crystal & space group & system & theory & average volume per atom [Å3/atom] & expt. \\
\hline
rhombohedral lanthanum cobaltate & - & -0.5% biaxial strain parallel to (0001) & r²SCAN & 11.0 & unstrained LaCoO3 (Pm-3m): volume = 11.15 Å³/atom (diffraction) \\
Zn$_{2}$HgMgTe$_{4}$ & #5 & - & GGA-PBEsol & 30.8 & - \\